We ran r2SCAN on VMnP [Pnma] and found that its enthalpy of formation is -0.75 eV per atom.
When Ti6PdIn [Pm-3] is calculated with the RPA on formation and cohesion (on r2SCAN's orbitals), the cohesive energy in the random-phase approximation is 4.41 eV per atom.
When ZrSn2Se4 [Pbam] is calculated with r2SCANh, the enthalpy of formation is -0.94 eV per atom.
We ran derived from the RPA on the spins' coupling (on r2SCAN+U's orbitals) on BiFeO3 [P4mm] and found that its RPA energy of the ferromagnetic state relative to the most stable antiparallel order is 133 meV per magnetic atom.
We ran r2SCAN on KNaMg2Si4O10F2 [C2/m] and found that its modulus of elasticity in shear is 29 GPa and its modulus of elasticity in tension is 76 GPa.
We ran r2SCAN+rVV10 on K<sub>2</sub>Ag<sub>2</sub>HfTe<sub>4</sub> [C222] and found that its calculated band gap is 1.61 eV.
We ran the RPA on the volume (on PBEsol's orbitals) on NaMoO<sub>3</sub>F [P2<sub>1</sub>/m] and found that its V<sub>0</sub> (RPA) is 13.47 A^3/atom.
We ran r2SCAN on V<sub>2</sub>OsC [P6<sub>3</sub>/mmc] and found that its modulus of elasticity in shear is 144 GPa and its modulus of elasticity in tension is 373 GPa.
When the (10-1) face of LiP (lithium monophosphide) [P2<sub>1</sub>/c] is calculated with r2SCAN, the surface energy σ is 0.41 J/m^2.
We ran HSE06 on ordered Mg<sub>0.25</sub>Cd<sub>0.25</sub>Zn<sub>0.5</sub>S [I-42m] and found that its calculated band gap is 3.21 eV.
We ran r2SCAN+rVV10 on ordered MgGe<sub>0.5</sub>Si<sub>0.5</sub>N<sub>2</sub> [Pmn2<sub>1</sub>] and found that its average volume per atom is 11.1 A^3/atom.
When Fe5CoAl6 [Cmmm] (no spin) is calculated with r2SCAN, the calculated density is 6.04 g cm⁻³, the energy of cohesion is 4.29 eV per atom and the density of states at the Fermi energy is 1.248 per eV per atom.
When NdTa<sub>2</sub>O<sub>6</sub>F [Imma] is calculated with r2SCAN (remark: 4f moments left out), the magnetization M is 0.00 Bohr magnetons per atom.
We ran r2SCAN+U+rVV10 on arupite (Ni<sub>3</sub>(PO<sub>4</sub>)<sub>2</sub>·8H<sub>2</sub>O) and found that its modulus of elasticity in shear is 34 GPa and its modulus of elasticity in tension is 85 GPa.
We ran r2SCAN on TbIrSi [Pnma] and found that its average volume per atom is 18.0 A^3/atom. As measured, TbIrSi (Pnma) has a volume of 17.88 Å³/atom (diffraction).
When beta-copper tetraborate is calculated with r2SCAN+U, the highest magnetic moment on any atom is 0.75 Bohr magnetons, the volume magnetization μ<sub>0M</sub> is 0.00 T and the energy gain of the FM state over the most stable alternative spin configuration is -7 meV per magnetic atom.